Simulation summary

## Pt4GeSi3 (R3m)
PET-OMat-S (machine-learned potential) results
formation energy: -0.47 eV per atom

## Cd3ZnS2Se2 (Cmm2)
PBEsol results
formation energy: -0.61 eV per atom

## CrVAs2Cl2 (P-6m2)
rev-vdW-DF2 results
formation energy: -0.44 eV per atom

## ScAuGe (P6_3mc)
MACE-MPA-0 (machine-learned potential) results
formation energy: -0.73 eV per atom

## ScLuSi2O7 (C2)
PBE results
remark: doubtful: it includes the strain energy of another functional's geometry
formation energy: -3.22 eV per atom

## CaV2O6 (C2/m)
PBE results
formation energy: -2.64 eV per atom
experimental value: formation enthalpy = -2329 kJ/mol (298 K, Kubaschewski's thermochemical tables)

## CuNi (P4/mmm)
PET-OMat-S (machine-learned potential) results
formation energy: 0.01 eV per atom

## Sn2CGe (R3m)
PBEsol results
formation energy: 0.65 eV per atom

## CuInF4 (Cmmm)
MS2 results
remark: doubtful: it includes the strain energy of another functional's geometry
formation energy: -1.79 eV per atom

## NiSi2 (Fm-3m)
PBEsol results
formation energy: -0.45 eV per atom
experimental value: formation enthalpy = -94.2 kJ/mol (298 K)

## Mn4PtNi5 (P4/mmm)
r2SCAN results
remark: doubtful: it includes the strain energy of another functional's geometry
formation energy: -0.23 eV per atom

## Hf2SnSiO8 (I-4m2)
LDA results
remark: doubtful: it includes the strain energy of another functional's geometry
formation energy: -3.06 eV per atom

## Mo2PSe2 (R-3m)
LDA results
remark: doubtful: it includes the strain energy of another functional's geometry
formation energy: -0.32 eV per atom

## HfVH3 (Cmcm)
PBEsol results
remark: doubtful: it includes the strain energy of another functional's geometry
formation energy: -0.30 eV per atom

## W2Ag (Cmmm)
PET-MAD-S 1.6 (machine-learned potential) results
remark: doubtful: it relaxed to a cell whose proportions differ from the given one's by over 8%
formation energy: 0.64 eV per atom

## Mg2SnGeO6 (R3)
PBEsol results
remark: doubtful: it includes the strain energy of another functional's geometry
formation energy: -2.16 eV per atom

## AgCuNiSn (Pmm2)
PBEsol results
formation energy: -0.01 eV per atom

## NaGaSSe (R3m)
r2SCAN+D3(BJ) results
formation energy: -0.97 eV per atom

## TiPtP2Cl2 (P2/m)
MACE-MPA-0 (machine-learned potential) results
formation energy: -0.47 eV per atom

## Li3In2 (R-3m)
PET-OMat-S (machine-learned potential) results
formation energy: -0.32 eV per atom
experimental value: formation enthalpy = -130.5 kJ/mol (298 K, solution calorimetry in liquid tin)

## Ba2GaTaO6 (P4/mmm)
WC results
remark: doubtful: it includes the strain energy of another functional's geometry
formation energy: -2.93 eV per atom

## Ge3Hf3N8 (R-3m)
revPBE results
remark: doubtful: it includes the strain energy of another functional's geometry
formation energy: -0.62 eV per atom

## La2IrFeO6 (P21/c)
PBE+U results
formation energy: -2.65 eV per atom

## Ga5NAs4 (R3m)
PBE results
formation energy: -0.18 eV per atom